AM05 predicts that ScAlO₃ (No. 161) has an orientationally averaged electronic relative permittivity εr,∞ of 4.228, a directionally averaged long-wavelength refractive index of 2.056 and a refractive index difference ne − no of -0.063.

r2SCAN gives CuO₂ (No. 71) a density of 5.327 g/cm^3, a mean distance to the closest neighbouring atom of 1.688 Å, a unit-cell parameter a of 3.819 Å, a b of 5.514 Å, a c lattice constant of 5.657 Å and a mean distance d_avg of the 8 nearest atoms from the Cu site of 2.210 Å.

AM05 gives RbCa4P2As (P4/mmm) a mean atomic volume of 34.0 Å3/atom.

r2SCAN predicts that MgWO₄ (No. 15) (remark: doubtful: it includes the strain energy of another functional's geometry) has a heat of formation of -2.59 eV per atom. Experiment gives MgWO4 (P2/c) a formation enthalpy of -345.2 kcal/mol (298 K).

HSE06 predicts that Mn₂AlB₂ MAB phase (uniaxially strained by -1% along [100]) has a calculated E_gap of 0.00 eV. Experimentally, unstrained Mn2AlB2 (Cmmm) has a band gap of 0 eV (metallic, no gap).

r2SCAN gives Pt₃ZnO₆ (No. 65) a unit-cell parameter a of 7.112 Å, a b of 9.937 Å, a c lattice constant of 3.173 Å, a density of 11.06 g/cm^3 and a mean distance to the closest neighbouring atom of 2.012 Å.

HSE06 gives Mg2GaPN4 (Pmn21) (+0.8% biaxial strain in the (001) plane) a calculated E_gap of 3.95 eV.

SOGGA gives PbHgSTe (Pmm2) (on the lattice of CdHgSTe) (remark: without LO-TO splitting) a highest Γ-point phonon frequency of 303 cm-1.

HSE06 predicts that LaCo₂Ga₂ (No. 139) has a N(E) within ~0.2 eV of EF of 0.346 states/eV per atom, a polycrystalline shear modulus in the Voigt-Reuss-Hill approximation of 52.20 GPa, a Young's modulus E in the Hill approximation of 132.3 GPa, an elastic modulus C11 of 201.8 GPa, an elastic modulus C12 of 65.92 GPa and an elastic modulus C13 of 55.22 GPa.

r2SCAN predicts that Ca₂AuCuP₂ (No. 187) ((101̄0) biaxial strain, ε = -0.5%) (remark: without LO-TO splitting) has a highest Γ-point phonon frequency of 293 cm-1.

LDA predicts that WCu (No. 194) has a N(E) within ~0.2 eV of EF of 1.010 states/eV per atom and an average electron speed at the Fermi level of 3.086 10⁵ m/s.

MGGAC gives CdSe (P3121) a calculated E_gap of 1.29 eV. Experimentally, CdSe (phase not stated) has a band gap of 1.74 eV (bulk material).

HSE06 predicts that Cr4Ir3Rh (I4/mmm) has a heat of formation of 0.43 eV per atom.

PBEsol predicts that L11 PtCu (R-3m) (at 9 GPa) has a lowest zone-center optical phonon frequency (negative if imaginary) of 123.8 cm-1.

HSE06 predicts that TaCo₂Al (No. 225) (uniaxially strained by -2.25% along [110]) has a net magnetic moment μ of 0.50 Bohr magnetons per atom. Experiment gives unstrained TaCo2Al (Fm-3m) a saturation moment per atom of 0.375 μB.

r2SCAN gives MnHfF₆ (No. 2) a mean atomic volume of 17.2 Å3/atom.

r2SCAN+rVV10 gives AlBN₂ (No. 6) (uniaxially strained by -1% along [100]) (remark: without LO-TO splitting) a highest Γ-point phonon frequency of 1425 cm-1.

PBEsol predicts that CaMgAsH (P4/nmm) has a mean atomic volume of 17.8 Å3/atom.

PBEsol predicts that InGa3N4 (Pm) has a lowest zone-center optical phonon frequency (negative if imaginary) of 102.5 cm-1.

LDA gives CuCrO₂ (No. 63) (at 6 GPa) a net magnetic moment μ of 0.00 Bohr magnetons per atom.

PBEsol predicts that Ca₂Fe₂Ge₂C (No. 12) has a lowest zone-center optical phonon frequency (negative if imaginary) of 127.3 cm-1.

PBEsol predicts that Sr₂AuAs (No. 160) (remark: doubtful: the gap is so narrow that the bands may be inverted) has an electron effective mass of 0.38 m_0.

r2SCAN gives Cu₂In₂S₃Te (No. 5) (strained +3.6% in shear between [100] and [010]) a strain energy Es of 3.359 meV per atom and a shearing stress of 1.284 GPa.

PBEsol+SOC predicts that PdCuO₂ (No. 166) has a N(E) within ~0.2 eV of EF of 0.799 states/eV per atom.

r2SCAN gives alpha-cristobalite SiO₂ ((110) biaxial strain, ε = +2%) a mean atomic volume of 14.9 Å3/atom. Measurements on unstrained SiO2 (P41212) find a volume of 14.27 Å³/atom (diffraction).

GLLB-SC gives MgZn₂In₂Se₆ (No. 1) ((100) in-plane biaxial strain of +2%, no out-of-plane cell relaxation) a calculated Eg (direct) of 2.135 eV.

r2SCAN gives HgZn₂SeTe₂ (No. 44) a calculated E_gap of 0.63 eV.

PET-OMat-S (machine-learned potential) gives Sn₅SeTe₄ (No. 12) a compression modulus of 40 GPa.

MACE-MPA-0 (machine-learned potential) gives Ti₂TaZrN₄ (No. 139) a compression modulus of 263 GPa.

TPSS predicts that PtCd (P4/mmm) has an in-plane ρ0 × λ (⊥ c) of 12.36 10⁻¹⁶ Ω m² and a ρ × λ parallel to the c axis of 9.108 10⁻¹⁶ Ω m².

r2SCAN predicts that InGaAl₂N₄ (No. 156) has a unit-cell parameter a of 3.225 Å, a c lattice constant of 10.55 Å, a density of 5.146 g/cm^3 and a mean distance to the closest neighbouring atom of 1.930 Å.

PET-MAD-S 1.6 (machine-learned potential) gives Rb₂ScInBr₆ (No. 148) a heat of formation of -1.87 eV per atom.